Computed values

| formula | space group | case | theory | calculated band gap [eV] | measured |
|---|---|---|---|---|---|
| rock-salt CsCl | Fm-3m | -2% uniaxial strain along [110] | hybrid DFT (HSE06) | 6.27 | unstrained CsCl (Pm-3m): band gap = 8.3 eV |
| WTiO4 | Cmmm | at 8 GPa | SCAN | 0.00 | - |
| BaBi2Mg2 | P-3m1, #164 | - | HSE06@PBE | 1.06 | - |
| Cs4H4Se3SO16 | P1 | +2.25% shear strain between [100] and [010] | DFT (PBEsol) | 3.72 | - |